How well do first-principles methods describe melilite-type Ho2Be2SiO7?

Volume. In the lab it is 10.52 Å³/atom (diffraction). Calculations give 10.36 Å³/atom with r²SCAN.